Formula	Space group	System	Theory	Volume [A^3/atom]	measured
stannite-type Cu2MgSnSe4	-	-	PET-OMat-S (machine-learned potential)	24.7	-
LiBiHf2O6	C2/m	-	MACE-MPA-0+D3(BJ) (machine-learned potential)	15.3	-
tetragonal Ti2Ga2SnGe	P4mm	-	MACE-MPA-0 (machine-learned potential)	18.0	-
rhombohedral Hf2Ti3N5	R-3m	ε_biax = -1% in the (0001) plane	DFT (PBE)	10.3	-
Ni	-	ε_biax = +1.5% in the (001) plane	MEAM (force field)	11.1	unstrained Ni (Fm-3m): volume 10.94 Å³/atom (293 K, diffraction)
orthorhombic Sc4AlN5	Immm	ε_biax = +0.8% in the (010) plane	PET-MAD-S 1.6 (machine-learned potential)	10.8	-
chalcopyrite CuGaS2	-	initial space group Cc	revPBE+D3(BJ)	18.2	volume 18.72 Å³/atom (diffraction)
tetragonal NbNi	P4/nmm	pressure: 7.5 GPa	DFT (PBEsol)	13.6	-
FeB-type HfSi	Pnma	+1% biaxial strain in the (001) plane	SevenNet-0 (machine-learned potential)	17.4	unstrained HfSi (Pnma): volume 16.97 Å³/atom (diffraction)
orthorhombic Mg6CdZnSe8	Cmmm	-	CHGNet 0.3.0 (machine-learned potential)	21.0	-
trigonal SnGeS2Se2	P3m1	-	rVV10	23.6	-
cubic CsCdCl3	Pm-3m	+2% biaxial strain in the (001) plane	DFT-LDA	27.4	unstrained CsCdCl3 (Pm-3m): volume 28.12 Å³/atom (diffraction)
rhombohedral PbSnSe2	R-3m	-	MACE-MPA-0 (machine-learned potential)	29.0	-
rhombohedral BaTiO3	R3m	-	SevenNet-l3i5+D3(BJ) (machine-learned potential)	13.1	volume 12.84 Å³/atom (diffraction)
trigonal Mg2Cd2HgS5	P3m1	-	DFT (PBE)	25.0	-
monoclinic Co2Ni2GeSi3	Pm	ε_biax = +3% in the (001) plane	GFN1-xTB (tight binding)	13.2	-
Cu2ZnSnO4	P4mm	at 1.5 GPa	r²SCAN+D3(BJ)	13.4	-
rhombohedral Ga6AlN3As4	R3m	-	SevenNet-l3i5+D3(BJ) (machine-learned potential)	17.5	-
orthorhombic CaSrHf2O6	Pmm2	-	DFT (PBE)	14.3	-
monoclinic Na3PS2Se2	P21	-	DFT (PBEsol)	22.3	-
trigonal ThSn2O6	P-31m	-	r2SCAN meta-GGA	13.9	-
Sc3YAl2N6	Pmm2	-	MACE-MPA-0 (machine-learned potential)	11.1	-
Ag	-	-	GFN1-xTB (tight binding)	18.9	volume 16.87 Å³/atom (diffraction)
monoclinic Pb2SeTe	C2/m	C2/m ordered phase	DFT (PBEsol)	30.9	-